{"compound": "SrO2", "space_group": "Cmcm, No. 63", "system": "+2.25% uniaxial strain along [001]", "lab value": "unstrained SrO2 (I4/mmm): highest zone-centre phonon 865 cm⁻¹ (powder, Raman)", "method": "r²SCAN+D3(BJ)", "remark": "without LO-TO splitting", "highest zone-center phonon [cm⁻¹]": 894}
{"compound": "BiCoS", "space_group": "Pmn21, No. 31", "method": "LDA", "formation energy [eV per atom]": -0.3}